Calculated properties

Within DFT (PBE), Mn6 Sc1 Sn6 (P6/mmm, #191) (ferromagnetic (10-11) sheets with alternating magnetization) is found to have a magnetization M of 0.00 μB/atom.
Within AM05, Mn1 P1 Ta1 (P4/nmm, #129) (at the lattice parameters of VMnP) is found to have a calculated bandgap of 0.00 eV.
Within SevenNet-0 (machine-learned potential), Pd1 Pt1 Si2 (Pmn2_1, #31) (+2.4% uniaxial deformation along [100]) is found to have a strain energy E_s of 0.991 meV per atom and a uniaxial tensile stress (negative in compression) of 0.878 GPa.
A two-dimensional crystal of Cd1 Cl4 Mg1 was studied in DFT (PBE), where its conduction band minimum below the vacuum level equals 3.81 eV.
Sn2GeSi (Pm) (-3% uniaxial strain along [001], other dimensions held) was studied in DFT (LDA), where its strain energy E_s equals 9.458 meV per atom and its uniaxial tensile stress (negative in compression) equals -3.760 GPa.
Within DFT (LDA), As2 B3 In1 N2 (Pmm2, #25) (remark: doubtful) is found to have a density of states N(E) averaged over approximately E_F ± 0.2 eV of 0.026 states/eV per atom.
Within DFT (PBE), a two-dimensional crystal of Nb1 Se4 Sn1 (at the lattice parameters of NbSnS4) is found to have a mean nearest-neighbor separation of 2.618 Å, an out-of-plane distance between the outermost atoms of 3.272 Å and a mean distance between the selenium site and the 3 closest atoms of 2.667 Å.
alpha-GaPO4 (P3_121, #152) was studied in DFT (PBEsol), where its formation energy equals -2.21 eV per atom. Measurements on GaPO4 (P3121) find a formation enthalpy of -1413 kJ/mol (trigonal).
Within rVV10, Mo3 O12 W1 (Pm, #6) is found to have a shortest center-to-vertex distance in the O coordination polyhedron of 1.688 Å and a distance from O to its farthest first-shell neighbor of 1.965 Å.
Within DFT (PBEsol), Sc3InAl2N6 (P3m1) is found to have a static dielectric constant ε_0 of 39.9.
Fe4 Ni1 (Fmmm, #69) was studied in EAM (force field), where its bulk modulus equals 159 GPa. When Fe0.8Ni0.2 (alloy, ε (hcp), P63/mmc) is measured, the bulk modulus is 171.8 GPa (high-pressure phase, extrapolated to zero pressure, diamond-anvil XRD).
A two-dimensional crystal of Nb1 Se2 was studied in DFT (PBE), where its mean nearest-neighbor separation equals 2.615 Å, its out-of-plane distance between the outermost atoms equals 3.356 Å, its lattice parameter a equals 3.475 Å and its mean distance between the selenium site and the 3 closest atoms equals 2.615 Å.
B6 C6 Ca1 Lu1 (R3m, #160) was studied in DFT (PBEsol) (remark: doubtful), where its density of states N(E) averaged over approximately E_F ± 0.4 eV equals 0.252 states/eV per atom.
alpha-ZnAl2S4 (+1.6% uniaxial deformation along [110]) was studied in PBE+rVV10L, where its m_e* equals 0.35 m₀.
Within DFT (PBEsol), C1 S1 Si1 Zn1 (P3m1, #156) (at the lattice parameters of CdSiCS) (remark: without LO-TO splitting) is found to have a highest optical phonon frequency at Γ of 639 cm^-1.
Cu2 O1 (Pn-3m, #224) (+0.75% uniaxial deformation along [001]) was studied in MACE-MPA-0+D3(BJ) (machine-learned potential), where its strain energy E_s equals 0.070 meV per atom and its uniaxial tensile stress (negative in compression) equals 0.230 GPa.
Within DFT (PBE), CaCeFe2O6 (R32) (at 8 GPa) (remark: doubtful) is found to have a density of states N(E) averaged over approximately E_F ± 0.2 eV of 0.779 states/eV per atom and a DOS spin polarization near E_F of -63.33 %.
Within PET-OMat-S (machine-learned potential), TiNbN2 (P2/m) (+1.6% biaxial strain in the (001) plane) is found to have a mean atomic volume of 10.5 Å³/atom.
Within DFT (PBEsol), Ge3 Ni4 Si1 (Pmn2_1, #31) (+3% uniaxial deformation along [001]) is found to have a density of states N(E) averaged over approximately E_F ± 0.4 eV of 0.309 states/eV per atom.
Nb1 Ti1 (Pm-3m, #221) was studied in DFT (PBEsol) (remark: without LO-TO splitting), where its highest optical phonon frequency at Γ equals 219 cm^-1.
Within DFT (PBEsol), Sn3TeSe5 (P31m) (remark: doubtful: the gap is so narrow that the bands may be inverted) is found to have a hole conductivity effective mass (directional harmonic mean) of 0.669 m₀.
Within DFT (PBEsol), CsBiO3 (Pm-3m) is found to have a mean atomic volume of 16.4 Å³/atom.
Within RPBE, Co4 Fe7 Ni3 (P4/mmm, #123) is found to have a magnetization M of 2.00 μB/atom.
Within DFT (PBEsol), In2GaAlN4 (Fmm2) is found to have a calculated minimum direct energy gap of 0.706 eV.
Pt1 S1 (P4_2/mmc, #131) (biaxial ε_∥ = +0.75%, (001) plane) was studied in GFN1-xTB (tight binding) (remark: doubtful: it relaxed to a cell whose proportions differ from the given one's by over 8%), where its mean atomic volume equals 18.8 Å³/atom. Experimentally, unstrained Pt1 S1 (P42/mmc) has a volume of 18.36 Å³/atom (diffraction).
Al1 Ga3 N6 Sc2 (P3m1, #156) was studied in PBE0, where its calculated bandgap equals 3.35 eV.
Co5 Fe4 Pt1 (Cmmm, #65) was studied in DFT (PBEsol), where its magnetization M equals 1.93 μB/atom.
Within r²SCAN+D3(BJ), Mo2 S1 Se3 (Imm2, #44) (ε_biax = +2% in the (010) plane, all other strains zero) is found to have a mean nearest-neighbor separation of 2.498 Å, a shortest center-to-vertex distance in the S coordination polyhedron of 2.418 Å and a distance from S to its farthest first-shell neighbor of 2.433 Å.
Within DFT (LDA), Cl3 Li2 (R-3c, #167) (at the lattice parameters of Ag2Cl3) is found to have a mean nearest-neighbor separation of 2.518 Å and a mean distance between the lithium site and the 6 closest atoms of 2.583 Å.
Ca1 Mo1 O6 Ti1 (P312, #149) was studied in DFT (PBEsol), where its calculated bandgap equals 2.66 eV.
Within DFT (PBEsol), Hg1 Mg2 Te4 Zn1 (Cm, #8) is found to have a hole conductivity effective mass (directional harmonic mean) of 0.280 m₀, a Voigt–Reuss–Hill shear modulus of 13.65 GPa and a Hill Young's modulus E_H of 36.79 GPa.
Within DFT (PBE), O6 Pb1 Re2 (R-3m, #166) (+2.4% uniaxial deformation along [0001]) is found to have a mean atomic volume of 13.9 Å³/atom.